First-principles data

When AgCu$_{2}$Al$_{4}$ (Cmmm, No. 65) is calculated with PET-OMat-S (machine-learned potential), the mean atomic volume is 15.6 A^3/atom.
We ran vdW-DF2 on Zr2MnIn (P4/mmm) (remark: without LO-TO splitting) and found that its highest optical phonon frequency at Γ is 198 cm-1.
When TaMoNiAl (F$\bar{4}$3m, No. 216) is calculated with EAM (force field), the mean atomic volume is 15.7 A^3/atom.
We ran DFT (r2SCAN) on hexagonal ZrO (P-62m) (+1.5% biaxial strain in the (0001) plane, other dimensions held) and found that its density of states N(E) averaged over approximately E$_{F}$ ± 0.2 eV is 0.038 states/eV per atom and its mean in-plane normal stress in the tension-positive convention is 6.703 GPa.
We ran revTPSS on NaRhS$_{2}$ (P$\bar{3}$m1, No. 164) and found that its electron effective mass is 0.38 m₀.
When CdAl$_{2}$Te$_{4}$ (P$\bar{4}$2m, No. 111) is calculated with DFT-PBEsol, the computed lowest direct band-gap energy E$_{dir}$ is 1.516 eV.
We ran DFT (LDA) on TiSn$_{2}$S$_{2}$Se$_{4}$ (P3m1, No. 156) (at p = 3 GPa) and found that its mean atomic volume is 20.7 A^3/atom.
When cinnabar-type mercury telluride is calculated with DFT (LDA), the mean atomic volume is 28.5 A^3/atom. Measurements on HgTe (F-43m) find a volume of 33.70 Å³/atom (diffraction).